Formula, Space group, System, Functional, Remark, Result, expt.
B1 NbC, -, +1.6% (001) biaxial strain, PBE+SOC, -, density of states within about 0.2 eV of the Fermi energy 0.372 states/eV per atom; average Fermi velocity 7.923 10⁵ m/s, -
Ta3W3Al2 intermetallic, "R32, No. 155", -, GGA-PBEsol, -, c33 341.4 GPa; c44 122.2 GPa; Poisson's ratio (Hill) 0.303; polycrystalline longitudinal sound velocity 4.929 km/s; S-wave velocity of the polycrystalline material 2.619 km/s; θ_D from elastic constants 345.2 K, -
BP, "Fm-3m, No. 225", -, SevenNet-l3i5 (machine-learned potential), -, relative energy vs. the sphalerite-type polymorph 1192 meV per atom, -
L21 TiFe2Sn, -, -, r2SCAN+rVV10, doubtful: it includes the strain energy of another functional's geometry, ΔE_f -0.13 eV/atom, -
B2 YZn, "Pm-3m, No. 221", -, r²SCAN, -, density of states within about 0.2 eV of the Fermi energy 0.904 states/eV per atom; average Fermi velocity 3.866 10⁵ m/s; directionally averaged bare plasma frequency 4.539 eV; direction-averaged resistivity scaling figure of merit (ρ_0λ) 11.16 10⁻¹⁶ Ω m², -
beta-CdIn2Se4, "I-4, No. 82", -, rSCAN, doubtful: it includes the strain energy of another functional's geometry, ΔE_f -0.72 eV/atom, -
PtIn2 intermetallic, "Fm-3m, No. 225", -, GGA-PBE, -, ΔE_f -0.41 eV/atom, -
lanthanum aluminum germanide LaAl2Ge2, "P-3m1, No. 164", under uniaxial strain of -2% in the [0001] direction, r²SCAN, -, volume per atom 22.4 Å³ per atom, unstrained LaAl2Ge2 (P-3m1): volume = 22.43 Å³/atom (diffraction)